{"compound": "Pt3Ni3As2", "space_group": "P-4m2", "method": "RPBE", "volume [Å³/atom]": 14}
{"compound": "Zn3Se2Te", "space_group": "P63mc", "method": "PET-OMAD-S+D3(BJ) (machine-learned potential)", "lowest Γ-point phonon frequency excluding acoustic modes (imaginary reported as negative) [cm^-1]": 25.61}
{"compound": "tetragonal InAlP2", "space_group": "#115", "system": "+1% axial strain along [001] at fixed cross-section", "method": "revPBE+D3(BJ)", "elastic strain energy [meV/atom]": 0.725, "σ_uniaxial (tensile > 0) [GPa]": 1.113}
{"compound": "Mo6TlS8", "space_group": "R-3", "method": "PBE", "remark": "doubtful: it includes the strain energy of another functional's geometry", "E_f [eV per atom]": -0.7}
{"compound": "Sr2GaSbO6", "space_group": "Fm-3m", "method": "PBEsol", "νH": 0.252, "isotropic aggregate VP [km/s]": 6.837, "speed of sound (shear waves, polycrystal) [km/s]": 3.938, "Debye temperature (elastic) [K]": 564.8}
{"compound": "trigonal GaGe2InTe5", "space_group": "#156", "method": "LDA", "E_f [eV per atom]": -0.2}
{"compound": "monoclinic Ru3IrO8", "space_group": "#12", "system": "under biaxial strain of +1.5% in the (001) plane", "method": "BLYP", "near-Fermi-level density of states (DOS, window half-width ≈ 0.4 eV) [states/eV per atom]": 0.591, "elastic strain energy [meV/atom]": 4.611, "average of the two in-plane principal stresses (tension taken as positive) [GPa]": 4.456}
{"compound": "rhombohedral SnGe4S2Se3", "space_group": "#160", "system": "(10-10) plane strained biaxially by +2%, remaining dimensions unchanged", "method": "PBE", "elastic strain energy [meV/atom]": 4.734, "average of the two in-plane principal stresses (tension taken as positive) [GPa]": 1.495}
{"compound": "kesterite CZTSe", "space_group": "#82", "system": "(100) plane strained biaxially by +3%, remaining dimensions unchanged", "method": "PBEsol", "calculated band gap Eg [eV]": 0.0, "experiment": "unstrained Cu2ZnSnSe4 (I-4): band gap 1.0 eV (direct)"}
{"compound": "hexagonal cesium platinide", "space_group": "#194", "method": "PBEsol", "calculated smallest valence-to-conduction band gap at the same k-point [eV]": 1.841}
{"compound": "orthorhombic TiTa2Si6", "space_group": "#21", "method": "PBE", "calculated band gap Eg [eV]": 0.0}
{"compound": "rhombohedral PbSiP2", "space_group": "#160", "system": "in the unit cell of PbSiAs2", "method": "rVV10", "calculated band gap Eg [eV]": 0.2}
{"compound": "MnB2", "space_group": "P6/mmm", "system": "-1.6% biaxial strain in the (0001) plane", "method": "r2SCAN", "net magnetization [Bohr magnetons per atom]": 0.0, "experiment": "unstrained MnB2 (AlB2 type, P6/mmm): saturation moment per atom 0.0833 μB (bulk magnetic measurements)"}
{"compound": "orthorhombic Zr3GeO8", "space_group": "#47", "method": "PBEsol", "volume [Å³/atom]": 12, "experiment": "Zr3GeO8 (I-42m): volume 10.91 Å³/atom (diffraction)"}
{"compound": "hexagonal CsTaTe3", "space_group": "#194", "method": "SevenNet-0 (machine-learned potential)", "volume [Å³/atom]": 39}
{"compound": "α-titanium", "system": "under biaxial strain of -0.8% in the (0001) plane", "method": "SevenNet-0 (machine-learned potential)", "elastic strain energy [meV/atom]": 0.469, "average of the two in-plane principal stresses (tension taken as positive) [GPa]": -0.540}
{"compound": "cubic NiFe", "space_group": "#221", "method": "PBE", "remark": "doubtful: it includes the strain energy of another functional's geometry", "total energy with respect to the P-6m2 structure [meV/atom]": 67.65}
{"compound": "spinel MgIn2O4", "space_group": "Fd-3m", "system": "at 15 GPa", "method": "MACE-MPA-0 (machine-learned potential)", "volume [Å³/atom]": 12}
{"compound": "cubic NbAg7", "space_group": "#229", "method": "GFN1-xTB (tight binding)", "volume [Å³/atom]": 18}
{"compound": "monoclinic TeSe5", "space_group": "#5", "system": "at a pressure of 3 GPa", "method": "PBE", "lowest Γ-point phonon frequency excluding acoustic modes (imaginary reported as negative) [cm^-1]": 48.59}
{"compound": "TaWN2", "space_group": "P3m1", "system": "+0.8% biaxial strain in the (0001) plane", "method": "PET-OMAD-S (machine-learned potential)", "volume [Å³/atom]": 12}
{"compound": "rhombohedral Zn2InAl3O8", "space_group": "#166", "system": "at a pressure of 12 GPa", "method": "PBE", "volume [Å³/atom]": 10}
{"compound": "monoclinic Ga7AlP3As5", "space_group": "#6", "method": "GFN1-xTB (tight binding)", "volume [Å³/atom]": 23}
{"compound": "MgZnSSe", "space_group": "P3m1", "method": "LDA", "volume [Å³/atom]": 22}